{"formula": "cubic ZnTe", "xc": "Stillinger-Weber (force field)", "V/N [Å3/atom]": 28.4, "experiment": "volume 28.22 Å³/atom (diffraction)"}
{"formula": "W2MoSi6", "sg": "Fmmm", "xc": "DFT-PBEsol", "V/N [Å3/atom]": 13.3}
{"formula": "Al3AsSb2", "sg": "P3m1", "xc": "MACE-MPA-0+D3(BJ) (machine-learned potential)", "V/N [Å3/atom]": 26.6}
{"formula": "diamond cubic Si", "xc": "DFT-PBE", "V/N [Å3/atom]": 20.4, "experiment": "volume 20.02 Å³/atom (diffraction)"}
{"formula": "Sn₂ZrPb₃O₉", "sg": "Cm", "xc": "DFT-PBEsol", "V/N [Å3/atom]": 14.0}
{"formula": "wurtzite GaP", "sg": "P63mc", "xc": "SevenNet-l3i5 (machine-learned potential)", "V/N [Å3/atom]": 20.9, "experiment": "GaP (F-43m): volume 20.24 Å³/atom (diffraction)"}
{"formula": "PbBr₂", "sg": "Cmce", "xc": "DFT (LDA)", "V/N [Å3/atom]": 33.6, "experiment": "PbBr2 (Pnma): volume 30.32 Å³/atom (diffraction)"}
{"formula": "Sr₃Ba", "sg": "Fm-3m", "xc": "DFT-r2SCAN", "V/N [Å3/atom]": 57.8}